First-principles data

| Crystal | Symmetry | System | Functional | Remark | Volume per atom [Å³ per atom] | measured |
|---|---|---|---|---|---|---|
| MoTi3C3N | R3m, no. 160 | - | DFT-r2SCAN | - | 10.0 | - |
| ZnLa2Ca2 | Cmcm, no. 63 | - | DFT-HSE06 | - | 34.8 | - |
| CoCaPH | R-3m, no. 166 | - | DFT-PBEsol | - | 14.0 | - |
| WPtNi2 | I-4m2 | - | DFT-HSE06 | - | 12.7 | - |
| CdCuAgSiSe4 | I-4, no. 82 | under uniaxial strain of +3.6% in the [110] direction | DFT-PBEsol | - | 23.6 | - |
| copper chromium diselenide | R3m, no. 160 | - | DFT-HSE06 | - | 19.3 | volume 18.89 Å³/atom (diffraction) |
| manganese aluminum | Pm-3m, no. 221 | ε_biax = +2% in the (111) plane | DFT-PBEsol | - | 12.7 | - |
| MnW3Hf2 | R-3m, no. 166 | - | optPBE-vdW | - | 17.4 | - |
| GaAl3P2Sb2 | P-4m2 | - | DFT-PBEsol | - | 24.3 | - |
| Al4InCuY | P4/mmm, no. 123 | - | SevenNet-l3i5 (machine-learned potential) | - | 19.1 | - |
| Si3C | P-4m2, no. 115 | - | Tersoff (force field) | doubtful: it relaxed to a cell whose proportions differ from the given one's by over 8% | 14.2 | - |
| ScLuLa6O2 | Fm-3m, no. 225 | ε_biax = +1% in the (001) plane | DFT-r2SCAN | - | 27.6 | - |